First-principles data

rubidium tantalum sulfide (Rb3TaS4) [I-43m]
functional: PBE
volume: 34.2 Å³/atom

intermetallic Sr5In3 [I4/mcm]
functional: r²SCAN
volume: 39.8 Å³/atom
expt.: volume = 39.25 Å³/atom (diffraction)

zirconium titanium silicide (ZrTi2Si6) [Cmcm]
functional: r²SCAN
volume: 15.1 Å³/atom

Al1 Cu1 Ge1 S4 [I-4]
functional: r²SCAN
volume: 20.4 Å³/atom

Ag1 O3 P1 [I4122]
functional: PBE
volume: 32.0 Å³/atom
expt.: Ag1 O3 P1 (P21/c): volume = 13.24 Å³/atom (293 K, diffraction)

intermetallic LiCa2Os3 [P63/mmc]
functional: r²SCAN
volume: 18.0 Å³/atom

Ba3 Pb4 Se2 Te5 [I4/mmm]
functional: r²SCAN+rVV10
volume: 36.1 Å³/atom

intermetallic TiFeRh2 [Fm-3m]
functional: PBE
volume: 14.2 Å³/atom